Calculated properties

Ti3Ir (space group Fm-3m) by r2SCAN (remark: doubtful: the cells may be in different spin or electronic states, so their differences needn't come from the stated change) → a 6.263 Å, crystallographic density Dx 9.078 g cm⁻³, average nearest-neighbor distance 2.712 Å
MgCu₄P₂ (space group P4₂/mnm, No. 136) by r2SCAN → DOS within ~0.4 eV of EF 0.143 states/eV per atom
MgPt₂Ni (space group Cmmm, No. 65), shear strain of +4.5% between the [010] and [100] directions by LDA → magnetization M 0.00 μB/atom
Ti6Nb2VZn3 (space group Cmmm), +2.4% biaxial strain in the (001) plane, other dimensions held by HSE06 → calculated band gap 0.00 eV
BaSrOsH₆ (space group F4̄3m, No. 216) by MS1 → average electron effective mass 0.97 m0
inverse perovskite La₃InN by HSE06 (remark: doubtful: it includes the strain energy of another functional's geometry) → formation energy per atom -1.00 eV/atom
cubic MnZrF6 (space group Fm-3m), +1% biaxial strain in the (001) plane by PBEsol+U → magnetization M 0.62 μB/atom
MgZr₃N (space group Pmmm, No. 47), under 8 GPa pressure by HSE06 → DOS within ~0.2 eV of EF 0.394 states/eV per atom
zinc-blende CdTe (space group F4̄3m, No. 216), +2% (111) biaxial strain by WC → cell volume per atom 34.7 Å^3/atom; vs lab value: unstrained CdTe (F-43m): volume 34.01 Å³/atom (diffraction)
zinc-blende GaN, shear strain of +3% between the [110] and [001] directions by r2SCAN → strain energy 5.156 meV/atom, shear stress σs 4.843 GPa
InAlAsSb (space group Pmm2), at 2 GPa by HSE06 → calculated minimum direct band gap 0.950 eV
ScAl2Si (space group I4/mmm) by PBEsol → C13 36.66 GPa, C33 180.1 GPa, C44 78.76 GPa, direction-averaged ωp 5.506 eV, in-plane Drude plasma frequency 5.576 eV, ħω_p,c 5.363 eV
GaBP₂ (space group P3m1, No. 156), +2.4% (101̄0) biaxial strain by HLE17 → calculated minimum direct band gap 1.298 eV
Sn₄ZrS₅Se₅ (space group P3m1, No. 156) by HSE06+D3(BJ) (remark: doubtful: it includes the strain energy of another functional's geometry) → formation energy per atom -0.75 eV/atom
AlZn₂SbSO₅ (space group P1, No. 1), lattice fixed to that of ScZn₂SbSO₅ by HSE06 → calculated minimum direct band gap 1.736 eV
Mg₂OS (space group Pmmn, No. 59), under 4 GPa pressure by ωB97X → calculated band gap 9.42 eV
ordered PtI₀.₅Br₁.₅ (space group P1, No. 1), -3% (001) biaxial strain by MVS → calculated minimum direct band gap 2.029 eV
Si₃P₄ (space group Fd3̄m, No. 227) by PBEsol → cell volume per atom 16.9 Å^3/atom
PtLi3 (space group Pmmm) by HISS → DOS within ~0.2 eV of EF 0.247 states/eV per atom, Fermi velocity averaged over the Fermi surface 8.379 10⁵ m/s
Ti₆Hf₂NbIn₃ (space group Cmmm, No. 65) by MACE-MPA-0 (machine-learned potential) → cell volume per atom 19.3 Å^3/atom
V₅WC₃ (space group P3m1, No. 156) by PBEsol → formation energy per atom -0.48 eV/atom
Ni₃AgAu₂In₆ (space group R3̄, No. 148), (0001) biaxial strain, ε∥ = +4.5%, ε⊥ = 0 by vdW-DF3-opt1 → DOS within ~0.4 eV of EF 0.495 states/eV per atom
YNbN₂ (space group P6₃/mmc, No. 194), +1.5% (0001) biaxial strain by HISS → calculated band gap 0.71 eV
Ca₃Sb₂S₄Te₂ (space group R3̄m, No. 166) by LDA → directionally averaged hole effective mass (harmonic mean) 0.757 m0